Simulation summary

Sr3Ga3SbSi2O14 [#150] by r²SCAN → bulk modulus K 111 GPa
TbBiTe3 [R3m] by r²SCAN+D4 → bulk modulus K 27 GPa
Ga15Sn8NbO32 [#1] by r²SCAN → bulk modulus K 54 GPa
ScZr2N3 [#164] by r²SCAN → bulk modulus K 245 GPa
Ca2Mn3O8 [#166] by r²SCAN → bulk modulus K 145 GPa [expt.: Ca2Mn3O8 (monoclinic layered, C2/m): bulk modulus = 136.8 GPa (290 K, high-pressure neutron powder diffraction)]
GdSiCl [P-3m1] by r²SCAN+rVV10 → bulk modulus K 38 GPa
Li3Ag [Fm-3m] by r²SCAN → bulk modulus K 26 GPa
LaAg8Te6 [#148] by r²SCAN+rVV10 → bulk modulus K 33 GPa
Pd3AuBi8 [#148] by r²SCAN → bulk modulus K 76 GPa
BaSnS2 [#14] by r²SCAN+rVV10 → bulk modulus K 33 GPa
ZrCuSiAs [#129] by GGA-PBEsol → bulk modulus K 140 GPa
WNi3 [#59] by GGA-PBEsol → bulk modulus K 276 GPa
AlSiO3 [#162] by r²SCAN → bulk modulus K 167 GPa
Ca3AlN [#221] by r²SCAN → bulk modulus K 54 GPa
Nb5In [P4/mmm] by r²SCAN → bulk modulus K 159 GPa
HfTiN2 [#12] by r²SCAN → bulk modulus K 267 GPa
MgV3O9 [#15] by r²SCAN+U → bulk modulus K 28 GPa
Rb2GeTeO6 [#146] by r²SCAN+rVV10 → bulk modulus K 77 GPa
V3Te2 [#139] by r²SCAN → bulk modulus K 37 GPa
Mg2RhCu3 [#166] by r²SCAN → bulk modulus K 120 GPa
RbSm2CuSe4 [#63] by r²SCAN → bulk modulus K 47 GPa
Ba3BiO [#221] by r²SCAN+rVV10 → bulk modulus K 44 GPa
TiGe [#62] by GGA-PBEsol → bulk modulus K 139 GPa
Li8In3 [#166] by r²SCAN → bulk modulus K 26 GPa
Hf4CN2 [C2/m] by r²SCAN → bulk modulus K 220 GPa
Cu2ZnGeTe3S [#8] by r²SCAN+rVV10 → bulk modulus K 63 GPa
Ta5Ru6Rh [Immm] by GGA-PBEsol → bulk modulus K 277 GPa
Cs8Cd8In7TiF48 [P-1] by r²SCAN → bulk modulus K 35 GPa
ScMn2Al5 [#139] by GGA-PBEsol → bulk modulus K 114 GPa
V11Ge8 [#62] by r²SCAN → bulk modulus K 129 GPa
barium aluminum oxide (BaAl2O4) [#62] by r²SCAN → bulk modulus K 114 GPa
Hg3GeO4 [P1] by r²SCAN → bulk modulus K 37 GPa